Simulation summary

compound & space group & case & expt. & functional & average volume per atom [Å³/atom] \\
\hline
RbI$_{2}$ & No. 139 & - & - & GGA-PBEsol & 48 \\
Rb$_{2}$PdF$_{3}$I & No. 38 & - & - & GGA-PBEsol & 23 \\
LaHTeS & No. 6 & - & - & MS1 & 27 \\
RbLi2Bi & Fm-3m & - & - & PET-OMAD-S (machine-learned potential) & 26 \\
MgPo & No. 216 & - & - & PET-MAD-S 1.6+D3(BJ) (machine-learned potential) & 36 \\
PdCu$_{5}$ & No. 189 & - & - & SevenNet-0 (machine-learned potential) & 12 \\
La$_{2}$NiCu & No. 38 & - & - & GGA-PBEsol & 23 \\
Ag$_{2}$CdGeTe$_{4}$ & No. 121 & - & - & DFT-LDA & 31 \\
Cu6SnWSe4S4 & Imm2 & +1.6% biaxial strain in the (010) plane & - & r²SCAN+SOC & 21 \\
Ti$_{2}$Ga & No. 71 & - & Ti2Ga (P63/mmc): volume = 16.15 Å³/atom (diffraction) & PET-OMAD-S (machine-learned potential) & 16 \\
KLi2SbSe2S2 & Fmm2 & - & - & r²SCAN & 26 \\
Sc$_{3}$Te$_{2}$Se & No. 164 & - & - & HSE & 23 \\